First-principles data

CsCl-type VTc, Cd_{Tc}, 1 in 16 | r2SCAN | near-Fermi-level density of states (DOS, window half-width ≈ 0.4 eV): 0.565 states/eV per atom
monoclinic Li10CuAgO8 [C2/m] | PBEsol (remark: doubtful) | static dielectric constant: 8.8
hexagonal MnCoGe [P63/mmc] | HSE06 | near-Fermi-level density of states (DOS, window half-width ≈ 0.4 eV): 0.319 states/eV per atom | DOS spin polarization near EF: -22.16 % | highest spin moment of any atom: 3.968 Bohr magnetons; vs lab value: ordered moment = 2.4 μB (hexagonal Ni2In-type, for Mn, NMR)
tetragonal Cu2TlAlS4 [I-4] | r2SCAN | V/N: 20.2 Å^3/atom
TiTa2NbC4 [P4/mmm] | HSE06 | calculated electronic band gap: 0.00 eV
tetragonal Cd2HgSSe2 [I-4m2] | PBEsol+D3 | V/N: 26.9 Å^3/atom
tetragonal CaLa5 [P4/mmm], (110) face, 10.3 Å film | r2SCAN | workfunction: 2.75 eV
tetragonal PdAu2In [P4/mmm], v_{Pd}^{0}, 32-atom cell | r2SCAN+SOC | near-Fermi-level density of states (DOS, window half-width ≈ 0.4 eV): 0.371 states/eV per atom
orthorhombic tantalum pentoxide [Cmmm], Sb_{Ta}, 1 in 8 | LDA | calculated widest gap in the density of states around EF: 2.268 eV | calculated E_gap (HOMO-LUMO): 2.268 eV; vs lab value: Ta2O5 (phase not stated): band gap = 4.0 eV (n-type)
SrHfPt [P4/nmm], (100) surface, 7.0 Å film | LDA | near-Fermi-level density of states (DOS, window half-width ≈ 0.2 eV): 1.236 states/eV per atom
MgPd6Ga8, (10-11)-oriented slab, about 12 Å thick (on the ordered crystal's own axes), with In for the outermost Ga | LDA | calculated electronic band gap: 0.00 eV
orthorhombic MgNi2As [Cmcm] | PBEsol+DMFT | largest paramagnetic-state d-shell local moment at long times: 0.046 Bohr magnetons | instantaneous d-shell moment (maximum over sites): 0.952 Bohr magnetons | quasiparticle mass enhancement: 1.274
trigonal RhCo3Ni2 [P3m1], (11-20) face, 3.8 Å film | SevenNet-l3i5 (machine-learned potential) | E_surf: 2.23 J m-2
monoclinic HfTiMo2N4 [C2/m], (010) face, 7.2 Å film | PBEsol | workfunction: 3.54 eV
Ba2Se3 [I41md], (110) surface, 8.6 Å film | PBEsol | E_surf: 0.39 J m-2
tetragonal YCu4P2 [P42/mnm], (001) face, 7.5 Å film | PBEsol | calculated electronic band gap: 0.00 eV